First-principles data

r²SCAN+D3(BJ)-ATM run on Sn3V [I4/mmm] finished: V/N = 23 Å³/atom
DFT-PBEsol run on Al3PdZr2 [R-3m], +1.5% uniaxial deformation along [1-100] (remark: without LO-TO splitting) finished: highest phonon wavenumber at q = 0 (without LO–TO splitting) = 444 1/cm
DFT (r2SCAN) run on Be4O3S [Amm2], (001) plane strained biaxially by +2%, remaining dimensions unchanged finished: static dielectric constant κ = 10
DFT-PBEsol run on K4Li4SeTe3 [Pm] finished: bulk modulus B = 23 GPa
DFT (r2SCAN) run on InPt2Y2 [Immm] finished: resistivity ρ at 300 K = 29 micro-ohm cm
SevenNet-l3i5 (machine-learned potential) run on Ir5Pt3 [P4/mmm] finished: modulus of rigidity (Hill average) = 83.45 GPa, polycrystalline Young's modulus (Hill) = 229.2 GPa, C11 = 425.5 GPa, C12 = 209.3 GPa, C13 = 262.0 GPa, C33 = 391.1 GPa
revTPSS run on Mo2SbTi [Ama2] (remark: doubtful: it includes the strain energy of another functional's geometry) finished: formation energy = -0.3 eV atom⁻¹
PET-OMat-S (machine-learned potential) run on NiRuY2Zn [Imm2] finished: min. optical phonon freq. at Γ (imag. as negative) = 92.49 1/cm
DD-r²SCANH run on 2H-MoTe2 [P63/mmc] finished: computed energy band gap = 1.1 eV [observed: band gap = 1.0 eV (2H)]
DFT (r2SCAN) run on ZrRhPtAu [Pmmm] finished: formation energy = -0.8 eV atom⁻¹
DFT-PBEsol run on NiPtRu4 [Cmmm], keeping the Fe4PtNi lattice finished: min. optical phonon freq. at Γ (imag. as negative) = 158.3 1/cm
DFT (r2SCAN) run on InZr7 [Fm-3m] finished: computed energy band gap = 0.0 eV
PET-OMAD-S+D3(BJ) (machine-learned potential) run on MgSiO3 [C2/m], +1.6% biaxial strain in the (001) plane finished: V/N = 10 Å³/atom [observed: unstrained MgSiO3 (Pbca): volume = 10.40 Å³/atom (diffraction)]
DFT-PBEsol run on ordered ZnS0.5Te0.5 [I-42d] finished: V/N = 23 Å³/atom
DFT-PBEsol run on S3SeSr6Te2 [C2] finished: V/N = 30 Å³/atom
DFT-PBEsol run on CsI6ScSr [P312] (remark: doubtful) finished: reciprocal of the direction-averaged inverse hole effective mass = 2.646 m_e
DFT (r2SCAN) run on CuTe2Y [P2/m] (remark: without LO-TO splitting) finished: highest phonon wavenumber at q = 0 (without LO–TO splitting) = 182 1/cm
DFT (r2SCAN) run on Cu2Pd [C2/m], at 2 GPa finished: min. optical phonon freq. at Γ (imag. as negative) = 108.8 1/cm
MACE-MPA-0 (machine-learned potential) run on IrMn [Cmmm] (remark: not the ground state; without LO-TO splitting) finished: highest phonon wavenumber at q = 0 (without LO–TO splitting) = 253 1/cm
DFT (LDA) run on B11 AuTi [P4/nmm] (remark: doubtful: it includes the strain energy of another functional's geometry) finished: formation energy = -0.5 eV atom⁻¹
DFT-PBEsol run on Sc2Zn [Cmcm] finished: bulk modulus B = 70 GPa
DFT (r2SCAN) run on Au4AgIn [C2/m] finished: bulk modulus B = 127 GPa
PBE0-1/3+SOC run on Ba2CaCl6 [P-62m], on the lattice of Ba2SrCl6 finished: computed energy band gap = 7.0 eV
MACE-MPA-0+D3(BJ) (machine-learned potential) run on stannite-type CdCu2GeTe4, at 0.5 GPa (remark: without LO-TO splitting) finished: highest phonon wavenumber at q = 0 (without LO–TO splitting) = 217 1/cm